Co4Fe in I4/mmm, No. 139 by DFT-PBE -> length of lattice vector a 2.494 angstrom, c lattice constant 17.79 angstrom
orthorhombic perovskite ScLaO3 by DFT-PBEsol -> length of lattice vector a 5.773 angstrom, lattice parameter b 8.047 angstrom, c lattice constant 5.642 angstrom, ρ_calc 5.875 g/cm³, avg. NN distance r_NN 2.147 angstrom, La–neighbour distance averaged over the 8 closest atoms 2.595 angstrom; vs measured: a = 5.791, b = 8.095, c = 5.68 Å (diffraction, on the paper's own axes), density 5.786 g/cm³ (perovskite, from unit-cell volume)
PdPBr in P212121, No. 19 by DFT-PBE -> length of lattice vector a 5.774 angstrom, lattice parameter b 6.728 angstrom, c lattice constant 6.750 angstrom, ρ_calc 5.505 g/cm³, avg. NN distance r_NN 2.330 angstrom, shortest interatomic distance 2.320 angstrom
Ir6YLuB4 in P6/mmm, No. 191 by DFT-PBE -> length of lattice vector a 5.423 angstrom, c lattice constant 6.344 angstrom, ρ_calc 15.01 g/cm³, avg. NN distance r_NN 2.376 angstrom, B–neighbour distance averaged over the 6 closest atoms 2.229 angstrom
BiSbTe3 in Cm, No. 8, arsenic atom occupying a tellurium lattice site (next to 1 Bi and 2 Sb), 16.7% As by PBE+D3(BJ) -> length of lattice vector a 15.82 angstrom, lattice parameter b 4.272 angstrom, c lattice constant 8.961 angstrom, ⟨d⟩ from the doped site to its 3 NNs 2.796 angstrom, relative variation of the volume per atom -4.627 %
ZnCdMgO3 in P21/m, No. 11 by DFT-r2SCAN -> length of lattice vector a 5.508 angstrom, lattice parameter b 3.089 angstrom, c lattice constant 7.599 angstrom
Li6LaYBi4 in P2/m by DFT-PBE -> length of lattice vector a 7.442 angstrom, lattice parameter b 4.697 angstrom, c lattice constant 8.139 angstrom
InSc2N3 in C2/m, No. 12, carbon atom occupying a nitrogen lattice site (next to 1 In and 5 Sc), 8.33% C by DFT-PBE -> length of lattice vector a 16.86 angstrom, lattice parameter b 3.262 angstrom, c lattice constant 5.586 angstrom, ⟨d⟩ from the doped site to its 6 NNs 2.298 angstrom, relative variation of the volume per atom 0.938 %
GaBiO3 in R3c, No. 161, nitrogen atom occupying an oxygen lattice site, 16.7% N by DFT-PBE -> length of lattice vector a 5.579 angstrom, c lattice constant 14.21 angstrom, ⟨d⟩ from the doped site to its 3 NNs 2.110 angstrom, relative variation of the volume per atom 1.596 %
Cu2InGaO4 in P-3m1 by DFT-PBEsol -> length of lattice vector a 3.127 angstrom, c lattice constant 11.52 angstrom
geversite (PtSb2), bismuth atom occupying an antimony lattice site, 6.25% Bi by DFT-r2SCAN -> length of lattice vector a 6.519 angstrom, ⟨d⟩ from the doped site to its 4 NNs 2.788 angstrom, relative variation of the volume per atom 0.826 %
Ti2PBr in P-6m2, No. 187, sulfur atom occupying a bromine lattice site, 25% S by DFT-PBE -> length of lattice vector a 3.350 angstrom, c lattice constant 6.791 angstrom, ⟨d⟩ from the doped site to its 6 NNs 2.607 angstrom, relative variation of the volume per atom -3.059 %
NbVP2 in Imm2 by DFT-PBE -> length of lattice vector a 3.241 angstrom, lattice parameter b 3.284 angstrom, c lattice constant 11.04 angstrom, ρ_calc 5.815 g/cm³, avg. NN distance r_NN 2.446 angstrom, shortest interatomic distance 2.408 angstrom
Nb2WCN2 in P3m1 by DFT-PBEsol -> length of lattice vector a 2.923 angstrom, c lattice constant 8.564 angstrom
MgO in R-3m, No. 166, under -2.4% of biaxial strain in the (111) plane by DFT-PBE -> length of lattice vector a 2.931 angstrom, c lattice constant 7.415 angstrom
ordered AlAs0.5P0.5 in P-4m2, No. 115 by DFT (LDA) -> length of lattice vector a 3.915 angstrom, c lattice constant 5.532 angstrom
β1-ZnNi by DFT-PBE -> length of lattice vector a 2.715 angstrom, c lattice constant 3.283 angstrom; vs measured: a = 2.73, c = 3.19 Å (L1_0)
AlIn2N3 in P3m1, No. 156 by DFT-r2SCAN -> length of lattice vector a 3.381 angstrom, c lattice constant 8.388 angstrom
HfTaB2 in P4/mmm, Si substituting for B (next to 4 Hf and 2 Ta), 1 in 16 by DFT-r2SCAN -> length of lattice vector a 3.343 angstrom, c lattice constant 4.723 angstrom, ⟨d⟩ from the doped site to its 6 NNs 2.472 angstrom, relative variation of the volume per atom 2.231 %
ordered InSe0.5S0.5 in P63mc, No. 186 by PBE+D3(BJ) -> length of lattice vector a 3.955 angstrom, c lattice constant 16.49 angstrom, ρ_calc 5.064 g/cm³, avg. NN distance r_NN 2.598 angstrom, average spacing between neighboring layers 8.246 angstrom
MoNbS4, two-dimensional structure, under -1% of biaxial strain in its plane by DFT-PBE -> length of lattice vector a 3.244 angstrom, lattice parameter b 5.623 angstrom, thickness t measured between outermost atomic centres 3.149 angstrom
Ta2WSi6 in C222 by DFT-PBEsol -> length of lattice vector a 4.699 angstrom, lattice parameter b 8.214 angstrom, c lattice constant 6.521 angstrom, ρ_calc 9.424 g/cm³, avg. NN distance r_NN 2.547 angstrom, shortest interatomic distance 2.532 angstrom
In2PAs in P3m1 by DFT-PBEsol -> length of lattice vector a 4.221 angstrom, c lattice constant 6.936 angstrom
Al2BiLuO6 in R3, No. 146, scandium atom occupying a bismuth lattice site, 1 in 4 by DFT-r2SCAN -> length of lattice vector a 5.261 angstrom, c lattice constant 12.97 angstrom, ⟨d⟩ from the doped site to its 6 NNs 2.202 angstrom, relative variation of the volume per atom -1.351 %
SnZrHfSe6 in P3m1, No. 156, tantalum atom occupying a zirconium lattice site, 1 in 4 by PBE+D3(BJ) -> length of lattice vector a 3.740 angstrom, c lattice constant 18.19 angstrom, ⟨d⟩ from the doped site to its 6 NNs 2.621 angstrom, relative variation of the volume per atom -1.397 %
B3 AlSb by DFT-PBEsol -> length of lattice vector a 6.157 angstrom, ρ_calc 4.232 g/cm³, avg. NN distance r_NN 2.666 angstrom, shortest interatomic distance 2.666 angstrom; vs measured: a = 6.13 Å (single crystal, 300 K), density 4.26 g/cm³ (cubic, 298 K)
ordered Ga0.75Al0.25Sb in Cm, No. 8, tin atom occupying an aluminum lattice site (site 1 of 2), 1 in 4 by DFT-PBEsol -> length of lattice vector a 14.25 angstrom, lattice parameter b 8.762 angstrom, c lattice constant 10.33 angstrom, ⟨d⟩ from the doped site to its 4 NNs 2.838 angstrom, relative variation of the volume per atom 1.876 %
rocksalt BaO, fluorine atom occupying an oxygen lattice site, 1 in 16 by DFT-r2SCAN -> length of lattice vector a 5.538 angstrom, ⟨d⟩ from the doped site to its 6 NNs 2.858 angstrom, relative variation of the volume per atom -0.202 %
RuSbAs in Pmn21, Mn substituting for Ru, under -1% of biaxial strain in the (010) plane (on the ordered crystal's own axes), 12.5% Mn by DFT-PBE -> length of lattice vector a 3.092 angstrom, lattice parameter b 6.534 angstrom, c lattice constant 5.693 angstrom, ⟨d⟩ from the doped site to its 6 NNs 2.574 angstrom, relative variation of the volume per atom 0.086 %
AlCuCo in F-43m, No. 216 by DFT-PBE -> length of lattice vector a 5.554 angstrom, ρ_calc 5.793 g/cm³, avg. NN distance r_NN 2.405 angstrom, shortest interatomic distance 2.405 angstrom
InSbTe3 in R3m, No. 160 by PBE+D3(BJ) -> length of lattice vector a 4.276 angstrom, c lattice constant 29.17 angstrom
Ti2TaSi3C6 in P3m1, No. 156, scandium atom occupying a titanium lattice site (site 2 of 2), 1 in 6 by DFT-PBEsol -> length of lattice vector a 3.194 angstrom, c lattice constant 16.12 angstrom, ⟨d⟩ from the doped site to its 4 NNs 2.150 angstrom, relative variation of the volume per atom 1.131 %